First-principles data

cubic double perovskite strontium chromium rhenium oxide by PBEsol (remark: doubtful) → volume 11.6 Å3/atom
Ag3AsS4 (silver tetrathioarsenate) (Pmn21) by PET-OMat-S+D3(BJ) (machine-learned potential) → volume 21.7 Å3/atom [experiment: volume 22.33 Å³/atom (diffraction)]